DFT results

With HSE, we obtain for a (11-20)-oriented surface of nickel gold indium antimonide Ni₂AuInSb [P3m1] (6.3 Å film) a density of states within about 0.2 eV of the Fermi energy of 0.467 states/eV per atom. With PBE0@PBE, we obtain for a (010)-oriented surface of Al₃PAs₂ [Imm2] (6.0 Å film) an E_vac − E_CBM of 4.5 eV. Calculations on neutral V_Ru in Ru₂RhAl₃ intermetallic [P-3m1] (36-atom cell) with HSE12s yield a density of states within about 0.4 eV of the Fermi energy of 0.254 states/eV per atom. With HSE, we obtain for Pb_Ge in tetragonal Cu₂CdGeSe₄ (1 in 8) a calculated width of the largest electronic gap close to EF of 0.643 eV and a calculated HOMO-LUMO gap of 0.643 eV. Experimentally, undoped Cu2CdGeSe4 (I-42m) has a band gap of 1.29 eV (300 K). Calculations on AlBiTaNbO₈ [P2] with TASK yield a direction-averaged hole mass mh (harmonic mean) of 1.025 m₀ and a median photon energy hν for optical transitions of 8.143 eV. Calculations on the scandium ruthenium germanide Sc₆Ru₅Ge [Immm] with r²SCAN yield a lattice parameter a of 4.516 Å, a cell parameter along the b axis of 6.507 Å and a unit-cell parameter c of 13.56 Å. With BEEF-vdW, we obtain for neutral Mn_Fe in manganese iron silicide MnFeSi₂ [P4/mmm] (32-atom cell, from the pure elements) (remark: doubtful: it includes the strain energy of another functional's geometry) a defect formation enthalpy ΔHf of 0.4 eV. Calculations on an isolated sheet of calcium manganese chloride CaMnCl₆ [C2] (2 layers) with BEEF-vdW yield a magnetic moment per atom of 0.4 μB per atom. With r²SCAN, we obtain for a neutral Pd-on-Sn antisite in Pd4NiCuSn2 [Pmmm] (32-atom cell) (remark: doubtful: the average over energy may be far from the value at the Fermi level itself, and can even change the other way) a density of states within about 0.4 eV of the Fermi energy of 0.449 states/eV per atom. Calculations on CsRbNbVN₄ [F-43m] with BEEF-vdW yield an electron band mass of 0.32 m₀. With WC, we obtain for a film, in (001) orientation, of WAl intermetallic (about 12 Å thick ({100} on the underlying cubic axes), with Cu for the outermost Al) a density of states within about 0.2 eV of the Fermi energy of 1.002 states/eV per atom. With TM, we obtain for the vanadium tungsten aluminum carbide V₃WAl₂C₂ [P3m1] a density of states within about 0.4 eV of the Fermi energy of 0.564 states/eV per atom.